Simulation summary

## MgBaGe in P4/nmm, tetragonal
r²SCAN results
cell volume per atom: 28.8 Å³/atom
lab value: volume = 28.42 Å³/atom (diffraction)

## TiMoWC3 in P-6, hexagonal
r²SCAN results
cell volume per atom: 10.5 Å³/atom

## Sn7Ge9 in P3m1
PBEsol results
cell volume per atom: 27.9 Å³/atom

## SnSi7 in Cmm2
PBEsol results
cell volume per atom: 22.8 Å³/atom

## NbWAsP in Imm2
PET-OMat-S (machine-learned potential) results
cell volume per atom: 16.3 Å³/atom

## Sn4Pb in I4/m
PET-OMat-S (machine-learned potential) results
cell volume per atom: 28.9 Å³/atom

## ordered Cd0.75Zn0.25Se0.625Te0.375 in P3m1, trigonal
r²SCAN0 results
cell volume per atom: 29.3 Å³/atom

## Ba5OSe4 in Immm, orthorhombic
r²SCAN results
cell volume per atom: 33.5 Å³/atom

## CuPt7 in Fm-3m, cubic
EAM (force field) results
cell volume per atom: 14.5 Å³/atom
lab value: volume = 14.77 Å³/atom (diffraction)

## TiGeSi in F222
r²SCAN results
cell volume per atom: 14.9 Å³/atom

## MgMnC2O6 in R-3, rhombohedral
PBEsol results
cell volume per atom: 9.7 Å³/atom

## ordered Ba0.5Sr0.5ZrO3 in P-6m2, hexagonal
HSE06 results
cell volume per atom: 15.1 Å³/atom

## Al2PtRu in P4/mmm, tetragonal
N12 results
cell volume per atom: 13.5 Å³/atom

## LiRuF6 in R-3
LDA results
remark: doubtful: it relaxed to a cell whose proportions differ from the given one's by over 8%
cell volume per atom: 10.9 Å³/atom

## MgCsRbBrCl3 in I4mm, tetragonal, +2% equibiaxial strain in (001)
PBEsol results
cell volume per atom: 31.3 Å³/atom

## MoTa2 in P4/nmm, tetragonal
HSE06 results
cell volume per atom: 17.1 Å³/atom